Bulk modulus: theory against experiment

HoNi2B2C (I4/mmm): calculated: r²SCAN 199 GPa | expt.: 199 GPa (298 K, compression under pressure)
Ti2SnC MAX phase (P63/mmc): calculated: HSE06 148 GPa; PBE0 152 GPa; PBE 135 GPa; B3LYP 131 GPa; r²SCAN 146 GPa; PET-MAD, Reuss's bound at 300 K, on a structure that the potential relaxed and DFT didn't 113 GPa; SCAN 150 GPa; PBEsol 149 GPa | expt.: 152 GPa (MAX phase)
witherite (BaCO3) (Pnma): calculated: r2SCAN+rVV10 57 GPa; r²SCAN 54 GPa | expt.: 50.4 GPa (witherite, single crystal, 298 K, high-pressure X-ray diffraction); 50 GPa (witherite, isothermal, pressure derivative assumed 4, DAC compression); 48 GPa (powder, high-pressure X-ray diffraction)
tetragonal KN3 (I4/mcm): calculated: LDA 35.29 GPa; r2SCAN+rVV10 27 GPa; HSE06 20.85 GPa; r²SCAN 24 GPa; PBEsol 22.85 GPa; PET-OMat-S (machine-learned potential) 19.57 GPa | expt.: 18.6 GPa
petzite Ag3AuTe2: calculated: r²SCAN 46 GPa; r2SCAN+rVV10 53 GPa | expt.: 52 GPa (cubic petzite, powder, high-pressure XRD)
CaHPO4·2H2O (Cc): calculated: r2SCAN+rVV10 56.2 GPa | expt.: 55 GPa (powder, isotropic compact, extrapolated from high pressure to full density, ultrasonic wave propagation)
cotunnite-type SnCl2 (Pnma): calculated: r2SCAN+rVV10 21 GPa | expt.: 27.9 GPa (cotunnite, 300 K, high-pressure powder XRD); 31 GPa
CsCl-type YZn: calculated: SevenNet-0 (machine-learned potential) 60.65 GPa; r²SCAN 65.76 GPa; LDA 71.54 GPa; optB88-vdW 62.29 GPa; PBEsol 66.25 GPa; PET-OMat-S (machine-learned potential) 55.16 GPa; PBE 60.26 GPa; rev-vdW-DF2 63.1 GPa | expt.: 62 GPa
zhangpeishanite (BaClF): calculated: rev-vdW-DF2 46.6 GPa; PBEsol 47.76 GPa; AM05 42.7 GPa; RPA, on the r2SCAN structure 52.1 GPa; PET-OMAD-S (machine-learned potential) 44.64 GPa; LDA 56 GPa; PBE0 43.4 GPa; HSE06 43.3 GPa | expt.: 62 GPa; 44 GPa (single crystal, 298 K, ultrasonic pulse echo and Brillouin scattering); 45 GPa (powder, high-pressure X-ray diffraction)
hexagonal Mn3Sn: calculated: MACE-MPA-0 (machine-learned potential) 81.55 GPa; PBEsol 172.1 GPa; r²SCAN 76 GPa; HSE06 62.54 GPa | expt.: 64.5 GPa (hexagonal kagome, antiferromagnetic, single crystal, 300 K, resonant ultrasound spectroscopy)
NaInSi2O6 (C2/c): calculated: r2SCAN+rVV10 112 GPa; r²SCAN 110 GPa | expt.: 109 GPa (single crystal, single-crystal X-ray diffraction in a diamond anvil cell to 7.83 GPa)
Sr2MnO4 (I4/mmm): calculated: r2SCAN+U 138 GPa; r²SCAN 139 GPa | expt.: 129 GPa (layered perovskite, quoted from earlier high-pressure experiment)
wurtzite GaN: calculated: r2SCAN+D3(BJ) 201 GPa; HSE06 199 GPa; optB88-vdW 170.1 GPa; HSEsol 210 GPa; LDA 198.8 GPa; PBE0 200 GPa; GFN1-xTB (tight binding) 97.56 GPa; r²SCAN 197 GPa | expt.: 195 GPa (wurtzite)
andalusite (Al2SiO5): calculated: r2SCAN+rVV10 162 GPa; r²SCAN 159 GPa; the RPA on the bulk modulus (on r2SCAN's orbitals) 154 GPa; HSE06 157 GPa | expt.: 158 GPa (andalusite); 162 GPa (andalusite, 298 K, adiabatic, isotropic average)
4H-SiC (P63mc): calculated: EDIP (force field) 225.9 GPa; PBE 212.9 GPa; LDA 226.6 GPa; HSE06 233.2 GPa; PBEsol 222.3 GPa; r2SCAN+rVV10 230 GPa; PET-OMat-S (machine-learned potential) 212 GPa; r²SCAN 228 GPa | expt.: 220 GPa (4H, 300 K)
kaolinite Al2Si2O5(OH)4: calculated: r2SCAN+D4 69 GPa; r2SCAN+rVV10 69 GPa | expt.: 66.39 GPa (powder, synchrotron X-ray diffraction in a diamond anvil cell to 3 GPa); 47.9 GPa (kaolinite)